We ran G0W0 from r2SCAN, before the exciton on wurtzite AlP and found that its theoretical band gap by G0W0, before the exciton is 3.04 eV.

When SrMn<sub>4</sub>Be<sub>10</sub>As<sub>10</sub> (space group #12) (temperature: 300) is calculated with Boltzmann equation in r2SCAN (remark: without scattering by spins), the mean lattice thermal conductivity in r2SCAN at 300 K is 1.93 W/(m K), the lattice thermal conductivity in its worst direction at 300 K by the Boltzmann equation in r2SCAN is 1.64 W/(m K) and the ratio of the best direction's lattice thermal conductivity to the worst's at 300 K by the Boltzmann equation in r2SCAN is 1.32.

When Ag<sub>5</sub>Zn<sub>4</sub>Al (space group #166) is calculated with r2SCAN, the root-mean-square Fermi velocity is 14.55 10⁵ m/s, the plasma frequency along a is 8.97 eV, the plasma frequency along b is 8.97 eV and the plasma frequency along c is 8.50 eV.

We ran r2SCAN on Pt<sub>4</sub>AsS<sub>7</sub> (space group #10) and found that its energy of formation is -0.44 eV per atom.

When NdCr(BO<sub>3</sub>)<sub>2</sub> (space group #148) is calculated with r2SCAN, the energy of formation is -2.89 eV per atom.

When LiNi<sub>4</sub>O<sub>5</sub> (space group #12) (double counting: fixed, bands: r2scan, kelvin: 600) is calculated with r2SCAN+DMFT at 600 K with a fixed double counting, paramagnetic, with an assumed rate for phonons, the paramagnet's resistivity at 600 K by DMFT is 330 μΩ cm.

We ran r2SCAN+D4 on GaBCH3F3 (space group P-3m1) and found that its net moment is 0.00 μB per atom.

When ScIrSe<sub>3</sub> (space group #33) is calculated with r2SCAN+rVV10, the density is 7.93 g/cm³, the energy above competing phases is 175 meV/atom and the cohesive energy is 4.96 eV/atom.

Experiment gives NdOF (R-3m) a volume of 14.74 Å³/atom (diffraction). We ran r2SCAN+rVV10 on rhombohedral NdOF and found that its volume is 14.8 Å³ per atom.

When the (010) surface of ZnBe3Te4 (space group Pmn21) is calculated with r2SCAN, the surface energy is 0.37 J/m².

We ran r2SCAN on Na<sub>6</sub>RhH<sub>8</sub> (space group #225) and found that its density is 2.10 g/cm³, its energy above competing phases is 37 meV/atom, its cohesive energy is 2.36 eV/atom and its states at Fermi level is 0.11 per eV per atom.

When KCdWTe<sub>2</sub>Cl<sub>3</sub> (space group #143) is calculated with r2SCAN+rVV10, the net moment is 0.00 μB per atom.

We ran r2SCAN on Ti<sub>3</sub>Ru<sub>5</sub>B<sub>2</sub> (space group #127) and found that its volume is 12.7 Å³ per atom.

When ScTiN<sub>2</sub> (space group #12) is calculated with r2SCAN, the net moment is 0.00 μB per atom.

We ran r2SCAN on a (0001)-oriented surface of MgHfTeO<sub>6</sub> (space group #149) and found that its surface energy is 1.55 J/m².

We ran derived from AMSET without the carriers' screening of phonons (r2SCAN's bands fitted to HSE06's, with spin-orbit coupling), and from the phonons' Boltzmann equation (r2SCAN+rVV10) on ZrSnTe3 (space group Pnma) and found that its peak figure of merit with holes at 600 K for the lattice scaled from 300 K is 0.81.